Simulation summary

r²SCAN gives Al2ScGe2 in P-3m1 an average formation energy E_f for a vacancy set of 0.08 eV.
r²SCAN predicts that the Rh2NiHf (212) surface in P4/mmm has a specific surface energy of 2.4 J m-2.
r2SCAN+U gives Li3Mn2P4O14 in P1 a net magnetic moment μ of 0.4 μB/atom.
r2SCAN+rVV10 gives Y2SrO4 in Fd-3m (ISPIN = 1) a calculated lowest direct bandgap of 4.53 eV. When Y2SrO4 (Pnma) is measured, the band gap is 6.1 eV (vacuum-ultraviolet reflectance).
vdW-DF3-opt2 predicts that ZrTiTe4 in P2/m has a net magnetic moment μ of 0.0 μB/atom.
r2SCAN+rVV10 predicts that InBi2S4Cl in C2/m has a V/N of 23 Å³/atom.
r²SCAN predicts that GaI3O9 in P63 has a V/N of 15 Å³/atom. Experimentally, it has a volume of 14.56 Å³/atom (290 K, diffraction).
r2SCAN+rVV10 predicts that Sn16Zn15TcSb16P16 in P1 has a V/N of 26 Å³/atom.
r²SCAN predicts that AlAuZn2S4 in I-42m has a net magnetic moment μ of 0.0 μB/atom.
r2SCAN+rVV10 gives Zn11Mg2 in Pm-3 a V/N of 15 Å³/atom. When Zn11Mg2 (Pm-3) is measured, the volume is 16.04 Å³/atom (diffraction).
DD-r2SCANH with spin-orbit coupling gives Ba3SrSb2O9 in P-1 an offset of the lowest direct gap above the band gap computed with DD-r²SCANH of 0.11 eV.
r²SCAN predicts that the ordered Sr0.75Ca0.25O (100) surface in Pm-3m has a specific surface energy of 0.6 J m-2.
r²SCAN predicts that Ca2NiGe2 in C2/m has a net magnetic moment μ of 0.0 μB/atom.
r²SCAN gives the (31-1) surface of Mo5C2 in C2/c a specific surface energy of 2.8 J m-2.
r²SCAN predicts that HfPdCuIn in F-43m has a G-modulus of 43 GPa and an elastic modulus (E) of 118 GPa.
r²SCAN predicts that hexagonal NiTe has a V/N of 19 Å³/atom. Experimentally, it has a volume of 18.45 Å³/atom (diffraction).
r2SCAN+rVV10 gives the (110) surface of rock-salt InSb in Fm-3m an electron work function of 4.5 eV. Measurements on InSb (F-43m) find a work function of 4.75 eV (single crystal, (110) face, n-type).
r²SCAN gives GaSbO2 in P63/mmc (ISPIN = 1) a V/N of 14 Å³/atom.
r2SCAN+U, with Nd³⁺ and U = 5 eV predicts that RuNdSr2O6 in C2/m (U: 5, valence: 3) has an uppermost filled 4f level position calculated with r2SCAN + Hubbard U of -2.5 eV and a r2SCAN+U energy of the lowest unoccupied 4f state of 4.3 eV.
r²SCAN gives Ti11La24PbO60 in Pm a V/N of 16 Å³/atom.
r2SCAN+rVV10 predicts that LaB3O6 in C2/c has a V/N of 10 Å³/atom. As measured, it has a volume of 10.60 Å³/atom (diffraction).
r2SCAN+rVV10 gives Mo3NaSe3 in P63/m a ΔEf of -0.7 eV atom⁻¹.
r2SCAN+rVV10 predicts that K2GeSe4 in P21/c has a calculated VBM–CBM gap of 2.1 eV.
GGA-PBEsol predicts that CaScBi in I4/mmm has a crystal density of 5.82 g/cc, a decomposition energy (negative if stable) of 10 meV/atom and a N(EF) of 0.72 per eV per atom.